[r2SCAN+rVV10] LiZr2RhIrCuSn2 [No. 156]: volume = 17.6 Å³/atom
[r2SCAN+rVV10] CsSnCl3 [No. 197]: volume = 34.0 Å³/atom [measured: CsSnCl3 (Pm-3m): volume = 33.35 Å³/atom (diffraction)]
[DFT-r2SCAN] Ir2Pt6BeSi3 [No. 65]: volume = 14.7 Å³/atom
[DFT-r2SCAN] MnHg2In4Pb2 [C2/m]: volume = 25.5 Å³/atom
[DFT-r2SCAN] Ca2ReAgH6 [No. 225]: volume = 10.6 Å³/atom
[DFT-r2SCAN] Sr2Zr7O16 [No. 148]: volume = 12.8 Å³/atom
[DFT-r2SCAN] Fe2IrAu5 [P4/mmm]: volume = 15.9 Å³/atom
[r2SCAN+U] FeTi3Nb2O12 [Cmmm]: volume = 11.0 Å³/atom
[DFT-r2SCAN] pyrite-type PdF2: volume = 12.6 Å³/atom [measured: PdF2 (P42/mnm): volume = 13.87 Å³/atom (diffraction)]
[DFT-r2SCAN] LaY3Rh3PtSbTe3 [No. 38]: volume = 23.9 Å³/atom
[DFT-r2SCAN] VMn2Co3Ge3 [No. 46]: volume = 13.0 Å³/atom
[DFT-r2SCAN] Ti6NbCN6 [R3m]: volume = 9.8 Å³/atom
[DFT-r2SCAN] Sr3SiO5 [No. 130]: volume = 14.5 Å³/atom [measured: volume = 14.44 Å³/atom (diffraction)]
[DFT-r2SCAN] Na3Au2 [No. 167]: volume = 23.1 Å³/atom
[r2SCAN+rVV10] RbY4BiTe4 [No. 160]: volume = 32.4 Å³/atom
[r2SCAN+rVV10] MgZnTe2 [P3m1]: volume = 30.8 Å³/atom
[DFT-r2SCAN] Ba2HgF6 [No. 14]: volume = 18.9 Å³/atom
[DFT-r2SCAN] NaLi2In3Se3S3 [No. 157]: volume = 21.2 Å³/atom
[r2SCAN+rVV10] TiRuSi2Se6 [No. 146]: volume = 21.8 Å³/atom
[PBE0] Si2(CN2)N2 [No. 41]: volume = 13.2 Å³/atom
[r2SCAN+rVV10] Zn6Ga2Sb4Te5 [No. 4]: volume = 29.1 Å³/atom
[DFT-r2SCAN] Cu3Zn3In [No. 107]: volume = 14.0 Å³/atom
[r2SCAN+rVV10] LaBe2N2 [No. 140]: volume = 11.8 Å³/atom
[r2SCAN+U] TlY2Cu3O6 [No. 12]: volume = 15.4 Å³/atom
[r2SCAN+D4] Ga4TeSe3 [P3m1]: volume = 26.1 Å³/atom
[DFT-r2SCAN] Pd2AgZn [No. 139]: volume = 15.1 Å³/atom
[r2SCAN+D4] LiB [R-3m]: volume = 10.9 Å³/atom
[r2SCAN+rVV10] CaIn3F8 [No. 221]: volume = 14.1 Å³/atom
[DFT-r2SCAN] Pa3Ir3Sb4 [I-43d]: volume = 22.4 Å³/atom
[DFT-r2SCAN] WIrB4 [P-6m2]: volume = 9.4 Å³/atom
[r2SCAN+rVV10] Hg2Cd2ZnTe5 [I-4m2]: volume = 33.3 Å³/atom
[DFT-r2SCAN] NaAlSn2Sb4 [No. 82]: volume = 34.8 Å³/atom